CaTcSiO5 [No. 15] by HSE -> calculated energy band gap 2.88 eV
Ba2Y2S5 [No. 10] by r²SCAN -> calculated energy band gap 1.49 eV
SrCuS2O6 [No. 2] by HSE -> calculated energy band gap 1.96 eV
Sb2TeSe2 [No. 160] by HSE -> calculated energy band gap 0.64 eV
GeNb2O6 [No. 9], without spin polarization by r²SCAN -> calculated energy band gap 2.08 eV
cobalt(II) bromide [No. 33] by HSE -> calculated energy band gap 4.06 eV; vs measured: CoBr2 (P-3m1): band gap = 3.0 eV (film, 1 layer, scanning tunnelling spectroscopy)
SrLaAl [P2/m] by r²SCAN -> calculated energy band gap 0.00 eV
MgSi2CN2 [Cc] by r²SCAN -> calculated energy band gap 4.43 eV
Zn2AsI [No. 122] by HSE -> calculated energy band gap 2.14 eV
Ag2Cu2O3 [No. 141] by r2SCAN+U -> calculated energy band gap 1.25 eV; vs measured: Ag2Cu2O3 (I41/amd): optical gap = 2.2 eV (direct, RF sputtered film)
MnGeO4 [No. 109] by r2SCAN+U -> calculated energy band gap 1.38 eV
CaHf(BH4)6 [No. 202] by r2SCANh -> calculated energy band gap 5.50 eV
Ba5Mn3Ru2O15 [No. 166] by r2SCAN+U -> calculated energy band gap 0.97 eV
Nb5Mn4Pd [C2] by r²SCAN -> calculated energy band gap 0.00 eV
boron oxide [No. 9] by r2SCAN+rVV10 -> calculated energy band gap 6.97 eV; vs measured: B2O3 (phase not stated): band gap = 9.0 eV
tellurium dioxide [No. 11] by r2SCAN+D4 -> calculated energy band gap 2.91 eV; vs measured: TeO2 (P41212): band gap = 3.58 eV (powder, 295 K, diffuse reflectance)
CoAuS2 [R-3m] by r²SCAN -> calculated energy band gap 0.57 eV
NaZnSiO3(OH) [No. 19] by r²SCAN -> calculated energy band gap 4.10 eV
Mo3O5 [P-1] by HSE -> calculated energy band gap 1.16 eV
Zn2Sc2O5 [No. 29] by r²SCAN -> calculated energy band gap 1.73 eV
HgBrF2 [No. 164] by HSE -> calculated energy band gap 0.00 eV
Zn4SnO5 [No. 61] by r2SCAN+rVV10 -> calculated energy band gap 1.39 eV
BeBrF [No. 57] by G0W0 with spin-orbit coupling -> calculated energy band gap 8.44 eV
CoRh3O6 [C2/m] by r2SCAN+U -> calculated energy band gap 0.00 eV